BaMnF4 (Cmc21): calculated and measured properties

Curie-Weiss temperature. Calculations give -60 K with r2SCAN+U fit to orders and -60 K with r2SCAN+U. Measurements give -40 K.

Volume. Calculations give 16.01 Å³/atom with r2SCAN+D4, 16.18 Å³/atom with PBE0, 15.73 Å³/atom with r2SCAN0, 14.65 Å³/atom with LDA, 16.03 Å³/atom with LAK, 15.84 Å³/atom with r2SCAN, 15.98 Å³/atom with AM05, 17.1 Å³/atom with MACE-MPA-0 (machine-learned potential), 17.07 Å³/atom with BEEF-vdW, 16.64 Å³/atom with revPBE+D3, 15.58 Å³/atom with PBEsol, 15.73 Å³/atom with HSE06+D3, 15.94 Å³/atom with r2SCAN+U and 16.21 Å³/atom with HSE06. In the lab it is 15.93 Å³/atom (245 K, diffraction), 15.93 Å³/atom (255 K, diffraction) and 16.13 Å³/atom (296 K, diffraction).

Néel temperature. Calculations give 23 K with r2SCAN+U fit to orders, Monte Carlo and 23 K with r2SCAN+U. In the lab it is 26 K and 25 K (approximate).

Density. Calculations give 4.76 g/cm³ with r2SCAN+U+rVV10, 4.49 g/cm³ with PBE, 4.68 g/cm³ with r2SCAN, 4.66 g/cm³ with r2SCAN+U and 4.79 g/cm³ with r2SCAN+rVV10. Experiment gives 4.634 g/cm³ (orthorhombic, single crystal, 298 K, X-ray lattice constants), 4.59 g/cm³ and 4.66 g/cm³ (single crystal, X-ray density, single-crystal X-ray diffraction).